GaN/In0.125Al0.875N on GaN(10−10) by HSE06 with spin–orbit coupling (remark: this method failed a lab check: barrier for holes) -> hole barrier from the first layer into the second 0.397 eV
KBr(100) (Fm-3m) on top of LuN(100) (Fm-3m) by r2SCAN+rVV10 -> work of separation 0.330 J/m², shortest distance across 3.18 Å, interface dipole -0.956 eV
In0.625Ga0.375As0.5625P0.4375/In0.9375Ga0.0625P, (001) orientation, at the in-plane lattice constant of InP by HSE06 with spin–orbit coupling -> electron barrier from the first layer into the second 0.163 eV, hole barrier from the first layer into the second 0.287 eV, theoretical first layer's gap 0.915 eV, theoretical second layer's gap 1.36 eV
Ga1 In4 N5 in #36 by HSE06 with spin-orbit coupling where it matters, at 300 K -> density-of-states mass of the electrons in HSE06 0.10 mₑ
KCl(100) (Fm-3m) on LiH(100) (Fm-3m), coincidence cell 2 by r2SCAN+rVV10 with HSE06 band edges -> valence offset (film less substrate) -2.53 eV, conduction offset (film less substrate) 0.101 eV
WO3(001) (P4/nmm) on CdO(100) (Fm-3m) by r2SCAN+rVV10 with HSE06 band edges -> valence offset (film less substrate) -1.20 eV, conduction offset (film less substrate) -0.410 eV
Au(111) on LaAlO3(10−10) (rhombohedral perovskite structure) by r2SCAN+rVV10 with HSE06 band edges -> electron barrier 2.43 eV
tetragonal GeO2 by DFT-HSE06 -> theoretical band gap 3.74 eV [experiment: band gap = 4.68 eV (rutile, 10 K, optical absorption)]
ZnTe(110) (F-43m) on top of CaMg2As2(10-11) (P-3m1) by r2SCAN+rVV10 -> work of separation 0.336 J/m², shortest distance across 2.54 Å, interface dipole 0.922 eV
B5 Co1 Ta3 in #189 by DFT-r2SCAN -> density 12.31 g/cm³, energy above competing phases 88 meV/atom, cohesive energy 7.25 eV/atom, states at Fermi level 0.30 per eV per atom
Ru5Si3(100) (Pbam) on top of Al2O3(0001) (R-3c) by r2SCAN+rVV10 -> shortest distance across 1.85 Å, interface dipole 0.743 eV
TaB2(0001) (P6/mmm) on top of GaN(10-10) (P63mc) by r2SCAN+rVV10 (remark: this method failed a lab check: work of separation) -> work of separation 3.87 J/m²